Simulation summary

| Formula | Space group | System | Theory | Remark | Result | experimental value |
|---|---|---|---|---|---|---|
| LiPtNiGa | F-43m | - | TM | - | volume 12.2 Å³/atom | - |
| Np4O4IBr3 | I4mm | - | MVS | - | net moment 1.33 μB/atom | - |
| RhAl3 intermetallic | P63/mmc | - | HSE06 | - | density of states within about 0.2 eV of the Fermi level 0.142 states/eV per atom | - |
| MoMn2Ga intermetallic | Fm-3m | - | BEEF-vdW | doubtful | volume 14.1 Å³/atom | - |
| CdZn3Se3Te | Ima2 | - | HSE06 | - | density 5.383 g/cm³; mean distance to the nearest neighbour 2.524 Å; lattice constant a 8.387 Å; lattice constant b 8.367 Å; lattice constant c 11.84 Å | - |
| A-type terbium sesquioxide | - | - | OFR2 | - | volume 13.5 Å³/atom | Tb2O3 (C2/m): volume 14.19 Å³/atom (diffraction) |
| Ba2RuNbO6 | P4/mmm | P4/mmm order with 33% unlike pairs | r2SCAN | - | density of states within about 0.4 eV of the Fermi level 0.218 states/eV per atom; spin polarisation near the Fermi level -59.47 %; largest spin moment on one atom 0.889 μB; energy relative to the Fm-3m order 34.66 meV/atom | - |
| cadmium magnesium zinc sulfide (CdMg2ZnS4) | P3m1 | - | HSE03 | - | calculated smallest direct gap 2.805 eV; hole mass (harmonic mean over directions) 0.596 m_e | - |
| arsenic(III) selenide (As2Se3) | P-3m1 | - | MACE-MPA-0+D3(BJ) (machine-learned potential) | - | volume 23.1 Å³/atom | As2Se3 (P21/c): volume 25.93 Å³/atom (diffraction) |
| cesium hexafluoroscandate (Cs3ScF6) | Fm-3m | using the Cs3TbF6 cell parameters | mTASK | - | calculated smallest direct gap 9.289 eV | - |
| MgPtAu6 intermetallic | I4/mmm | - | AM05 | doubtful: it includes the strain energy of another functional's geometry | energy of formation -0.21 eV/atom | - |
| VMnFeIn intermetallic | F-43m | - | MACE-MPA-0 (machine-learned potential) | - | volume 14.3 Å³/atom | - |
| zinc aluminum gallium oxide (Zn4AlGaO7) | P63/mmc | - | r2SCAN | - | volume 11.0 Å³/atom | - |
| LuSb2O4Cl | P4/mmm | - | revPBE0 | - | calculated smallest direct gap 3.057 eV | - |
| BiSbCrO5 | P-1 | - | r2SCAN | - | net moment 0.38 μB/atom | - |
| cesium cadmium indium chloride (CsCdInCl6) | P312 | - | PET-MAD-S 1.6+D3(BJ) (machine-learned potential) | - | volume 32.9 Å³/atom | - |